DFT results

crystal & symmetry & expt. & theory & result \\
\hline
Ga1 Ni1 Pt2 & I4/mmm, no. 139 & - & PBEsol & bulk modulus B 232 GPa \\
NaCl-type mercury telluride & - & HgTe (F-43m): volume 33.50 Å³/atom (diffraction) & AM05 & atomic volume 27.3 Å3/atom \\